1. ZrTaC2 (Pmmn), (010) surface, 4.6 Å film: r²SCAN average nearest-neighbor distance 2.181 Å, height difference between the highest and lowest nuclei in the film 2.318 Å, shortest interatomic distance d_min 2.102 Å
2. CuSiO3 (Pmma, #51), substitutional tin impurity at the silicon site (Sn_Si), with 25% tin: PBEsol+SOC (remark: not the ground state) total spin moment per cell 3.993 Bohr magnetons, maximum site-projected spin moment 0.620 Bohr magnetons, largest single-atom μ_orb (magnitude) 0.056 Bohr magnetons
3. PtAu2 (P-3m1, #164), (11-20)-oriented surface, 7.1 Å thick layer: GAM (remark: doubtful: it includes the strain energy of another functional's geometry) surface energy 1.0 J m-2
4. Hf3TiSe8 (P2/m, #10): HSEsol theoretical electronic band gap 0.7 eV
5. CdZnTe2 (C2, #5), substitutional aluminum impurity at the cadmium site (Al_Cd) (site 2 of 3), 1 out of 9: r²SCAN+rVV10 (remark: doubtful) ΔE_sub 1.1 eV
6. Hf2SiAsTe2 (P-4m2, #115), ultrathin sheet, 1-layer-thick film: r²SCAN work function 4.5 eV
7. CoPdSi (P4/nmm, #129), neutral silicon monovacancy (V_Si), 24-atom supercell, referenced to the pure elements: HSE06 (remark: doubtful: it includes the strain energy of another functional's geometry) formation energy -0.8 eV
8. TiPt (P4/mmm, #123): MS-PBEl (remark: doubtful: it includes the strain energy of another functional's geometry) formation enthalpy -1.0 eV/atom
9. Ba2HfTiS6 (P4mm): PBEsol average volume per atom 23 Å^3/atom
10. Sc2AlN3 (Pmmn, #59), substitutional indium impurity at the scandium site (In_Sc) (site 2 of 2), 1 out of 16: r²SCAN-L (remark: doubtful: it includes the strain energy of another functional's geometry) ΔE_sub 4.8 eV
11. Y2PdGa (P21/m), neutral Pd vacancy, 32-atom cell, from the pure elements: PET-OMat-S (machine-learned potential) formation energy 2.4 eV
12. In2Al2GaP3S3 (Pmm2, #25): PBEsol hole effective mass mh* harmonically averaged over directions 0.910 m_e, Voigt–Reuss–Hill shear modulus 24.25 GPa, VRH Young's modulus 62.05 GPa, highest zone-center phonon frequency of the computed cell 442.1 cm^-1, enthalpy of mixing ΔH_mix from the Pmm2 end members In2Ga3P3S3 and In2Al3P3S3 -7.597 meV atom⁻¹, Poisson's ratio (Voigt–Reuss–Hill average) 0.280
13. Pd4AuCu (P4/mmm, #123), (101)-oriented surface, 10.7 Å thick layer: WC work function 5.0 eV
14. Sn4SiGe5 (Cm), neutral Si-on-Sn antisite (site 2 of 4), 30-atom cell, from the pure elements: PBEsol formation energy 0.1 eV
15. In4GaAs3Sb2 (Cm, #8), (010)-oriented surface, 8.7 Å thick layer: HSE06 theoretical electronic band gap 1.4 eV
16. Sc5In4Ga (P4/mmm, #123): HSE06 (remark: doubtful: it includes the strain energy of another functional's geometry) formation enthalpy -0.5 eV/atom
17. TiSnS3Se (Imm2, #44), (110)-oriented surface, 15.1 Å thick layer: r²SCAN EA 5.5 eV
18. CoPt5 (Amm2, #38), neutral oxygen in an interstitial position (O_i), supercell of 36 atoms: PBEsol N(E) within ~0.4 eV of EF 1.340 states/eV per atom, electron spin polarization in an energy window around EF -28.62 %, maximum site-projected spin moment 2.099 Bohr magnetons
19. Ti4Nb3Pt2, thin film exposing the (10-10) face, around 8 Å in thickness, indices relative to the ordered structure's axes, outermost Pt exchanged for Pd: PBEsol work function 3.9 eV
20. Mg2Pb3S3Se2 (Cm, #8), neutral sulfur monovacancy (V_S) (site 1 of 3), 30-atom supercell, referenced to the pure elements: MS2 (remark: doubtful: it includes the strain energy of another functional's geometry) formation energy 2.8 eV
21. gamma2-Mn5Al8, substitutional palladium impurity at the aluminum site (Pd_Al) (next to 9 Al and 3 Mn), 1 out of 16: r²SCAN (remark: doubtful: the run may have ended in a false, metastable or unconverged electronic or spin state) ΔE_sub -1.8 eV
22. Ta2Se3 (P21/m): GAM N(E) within ~0.2 eV of EF 0.439 states/eV per atom
23. CoCu2Al4 (R-3m, #166), neutral oxygen in an interstitial position (O_i), supercell of 28 atoms: PBEsol N(E) within ~0.4 eV of EF 0.469 states/eV per atom, electron spin polarization in an energy window around EF -12.65 %, total spin moment per cell 2.169 Bohr magnetons, maximum site-projected spin moment 0.590 Bohr magnetons
24. Ti6InBi (Amm2, #38), neutral antisite titanium on the indium sublattice (Ti_In), supercell of 32 atoms: HSE06 N(E) within ~0.4 eV of EF 0.795 states/eV per atom
25. Cu2InAlS2Se2 (C2, #5), neutral aluminum monovacancy (V_Al), supercell of 32 atoms: rMS-RPBEl (remark: doubtful: the moment doesn't fit the electron count, so bands are partly filled on this k-mesh) total spin moment per cell 0.755 Bohr magnetons, maximum site-projected spin moment 0.064 Bohr magnetons
26. Pt3TeSSe4 (P3m1, #156): r²SCAN-L N(E) within ~0.4 eV of EF 0.244 states/eV per atom
27. In4Ga3P3As4 (Cm, #8), neutral antisite phosphorus on the gallium sublattice (P_Ga) (site 1 of 3), supercell of 42 atoms: PBEsol (remark: doubtful: it relaxed to a cell whose proportions differ from the given one's by over 8%) theoretical HOMO-LUMO energy gap ΔEHL 0.000 eV
28. Cu3PS2Se2 (Pmn2_1, #31), substitutional bismuth impurity at the selenium site (Bi_Se) (site 1 of 2), 1 out of 8: r²SCAN+D4 (remark: doubtful: it includes the strain energy of another functional's geometry) ΔE_sub 1.8 eV
29. Zr2MnCu (P4/mmm, #123): r²SCAN N(E) within ~0.2 eV of EF 0.835 states/eV per atom, mean magnitude of the group velocity on the Fermi surface 3.778 10⁵ m/s
30. ZrNb2N (P4/nmm, #129), (100)-oriented surface, 9.8 Å thick layer: HISS work function 3.3 eV
31. ErCuAl (P-62m): LDA+U N(E) within ~0.2 eV of EF 0.603 states/eV per atom, electron spin polarization in an energy window around EF -3.25 %, maximum site-projected spin moment 2.950 Bohr magnetons [experimental value: ordered moment = 6.7 μB (for Er, neutron diffraction)]
32. ZnSiO3 ilmenite, substitutional iron impurity at the silicon site (Fe_Si), 1 out of 8: r²SCAN (remark: doubtful) total spin moment per cell 4 Bohr magnetons, maximum site-projected spin moment 3.376 Bohr magnetons